First-principles data

With PET-OMAD-S (machine-learned potential), we obtain for trigonal Cu2Au (space group P-3m1, trigonal) (ε = -3% along [0001], all other strain components zero) a strain-induced change in total energy of 9.622 meV/atom and an applied uniaxial stress (σ > 0 for tension) of -7.876 GPa. Calculations on CdZnS2 (space group R3m) (-1% biaxial strain in the (0001) plane) with optB88-vdW yield an atomic volume of 23 Å³ per atom. With PBEsol+D3(BJ), we obtain for trigonal In4TeSeS2 (space group P3m1, trigonal) an E_f of -0.4 eV/atom. With GGA-PBE, we obtain for CaSnNP (space group R3m) a ρ_calc of 4.690 g cm⁻³, an average nearest-neighbor distance of 2.504 Å, a cell parameter a of 3.664 Å, a c lattice constant of 18.61 Å and a mean distance d_avg of the 3 nearest atoms from the Sn site of 2.507 Å. Calculations on rhombohedral Si5Ge4Sn (space group R3m, rhombohedral) ((0001)-plane biaxial strain: -0.8%) with GGA-PBE yield a strain perpendicular to the (0001) plane of 0.338 %. With PBE+U, we obtain for rhombohedral Bi3Mn2Sb3O14 (space group R-3m, rhombohedral) a total magnetic moment per atom of 0.0 μB per atom. With GGA-PBE, we obtain for zircon-type ScPO4 (space group I41/amd, tetragonal) a calculated band gap of 4.5 eV. Experiment gives ScPO4 (I41/amd) an optical gap of 7.0 eV (single crystal, excitonic). Calculations on rhombohedral AlScLuLaO6 (space group R3, rhombohedral) with WC (remark: doubtful) yield a directionally averaged hole effective mass (harmonic mean) of 1.351 m_e. With r²SCAN, we obtain for monoclinic ZnMnSb2O7 (space group C2, monoclinic) (uniaxial strain ∥ [010]: +1.6%) a largest on-site spin moment of 4.539 Bohr magnetons, a strain-induced change in total energy of 0.307 meV/atom and an applied uniaxial stress (σ > 0 for tension) of 0.579 GPa. With MACE-MPA-0 (machine-learned potential), we obtain for monoclinic ZnHgSeTe (space group P2, monoclinic) an E_f of -0.3 eV/atom. With r²SCAN, we obtain for orthorhombic NiNdO3 (space group Pnma, orthorhombic) (remark: 4f levels left out) a calculated band gap on the k-point mesh, which may exceed the true gap (0 if below 0.1 eV) of 0.00 eV. Calculations on tetragonal AlCuNiRh (space group P4mm, tetragonal) with GGA-PBE (remark: doubtful) yield an average Fermi velocity of 2.933 10⁵ m/s. With SevenNet-0 (machine-learned potential), we obtain for tetragonal SnPb4S5 (space group I4/mmm, tetragonal) (at a pressure of 4 GPa) an atomic volume of 25 Å³ per atom. With DFT-LDA, we obtain for cubic InAgAuPd (space group F-43m, cubic) ((111)-plane biaxial strain: +1.5%) a D(E) averaged from about 0.2 eV below to about 0.2 eV above EF of 0.320 states/eV per atom, an average Fermi velocity of 11.57 10⁵ m/s, a strain-induced change in total energy of 6.510 meV/atom and an avg. in-plane stress (+ = tension) of 4.032 GPa. With GGA-PBE, we obtain for tetragonal TaScBa2O6 (space group P4/mmm, tetragonal) an atomic volume of 14 Å³ per atom. Calculations on CaF2-type CoSi2 with r²SCAN yield a D(E) averaged from about 0.2 eV below to about 0.2 eV above EF of 0.321 states/eV per atom and an average Fermi velocity of 7.912 10⁵ m/s. With DFT-LDA, we obtain for orthorhombic HgPNI2 (space group Amm2, orthorhombic) (at a pressure of 2 GPa) a calculated band gap of 0.7 eV. With PBE+U, we obtain for hexagonal V2K2CsF9 (space group P63/mmc, hexagonal) a largest on-site spin moment of 1.890 Bohr magnetons. Calculations on tetragonal In2CaSe4 (space group I-42m, tetragonal) with MACE-MPA-0 (machine-learned potential) yield a c44 of 4.74 GPa and a νH of 0.371. With optB88-vdW, we obtain for trigonal VTaN2 (space group P3m1, trigonal) a D(E) averaged from about 0.4 eV below to about 0.4 eV above EF of 0.574 states/eV per atom. Calculations on 2H-SnS2 (space group P-3m1, trigonal) ((0001)-plane biaxial strain: +0.8%) with PBEsol+D3 yield a directionally averaged hole effective mass (harmonic mean) of 0.586 m_e, a strain-induced change in total energy of 1.252 meV/atom and an avg. in-plane stress (+ = tension) of 1.183 GPa. Calculations on monoclinic LaMg4NaSb4 (space group P2/m, monoclinic) with PBEsol+D3(BJ) yield a me* of 0.31 m_e. Calculations on monoclinic In5P3As2 (space group Cm, monoclinic) with PBE0@PBE yield a calculated Eg^dir of 1.380 eV. Measurements on In5P3As2 (alloy, F-43m) find a band gap of 0.93 eV (film, 4 K, photoluminescence). Calculations on a two-dimensional (2D) nanosheet of NbHfS4 (biaxial strain ε∥ = +2%) with GGA-PBE yield a D(E) averaged from about 0.2 eV below to about 0.2 eV above EF of 0.450 states/eV per atom. With GFN1-xTB (tight binding), we obtain for trigonal Ge3C (space group P3m1, trigonal) a frequency of the lowest Γ-point optical mode (negative values denote imaginary frequencies) of 42.44 cm-1. Calculations on Ba2PSbO6 (space group Fm-3m) with GGA-PBE yield a bulk elastic modulus of 137 GPa. With GGA-PBE, we obtain for diamond cubic Si (space group Fd-3m) a ρ_calc of 2.281 g cm⁻³, an average nearest-neighbor distance of 2.368 Å, a cell parameter a of 5.469 Å and a minimum pair distance r_min around Si sites of 2.368 Å. Measurements on Si (Fd-3m) find a density of 2.33 g/cm³ (cubic, 298 K) and a = 5.43 Å (298 K). With GGA-PBE, we obtain for trigonal Fe3MnLu2 (space group P3m1, trigonal) a largest on-site spin moment of 2.080 Bohr magnetons. With PBE+D3(BJ), we obtain for orthorhombic Zn3Mg2O5 (space group Imm2, orthorhombic) (uniaxial strain ∥ [100]: -2%) a me* of 0.25 m_e. With GGA-PBE, we obtain for orthorhombic TiPbO3 (space group Amm2, orthorhombic) ((001)-plane biaxial strain: -0.75%) (remark: without LO-TO splitting) a highest Γ-point phonon frequency of 602 cm-1. In the lab, unstrained TiPbO3 (tetragonal perovskite, P4mm) shows a highest zone-centre phonon of 626.8 cm⁻¹ (ceramic, 300 K, unpolarised Raman). With GW (G0W0 from PBE), we obtain for cubic TiSrO3 (space group Pm-3m, cubic) a calculated Eg^dir of 3.770 eV. When it is measured, the smallest direct gap is 3.75 eV (cubic perovskite, Γ-Γ). Calculations on rock-salt BaS (space group Fm-3m, cubic) ((001)-plane biaxial strain: +0.5%) with GW (G0W0 from LDA) yield a calculated Eg^dir of 3.723 eV. Experiment gives unstrained BaS (NaCl structure, Fm-3m) a smallest direct gap of 3.94 eV (2 K, at X).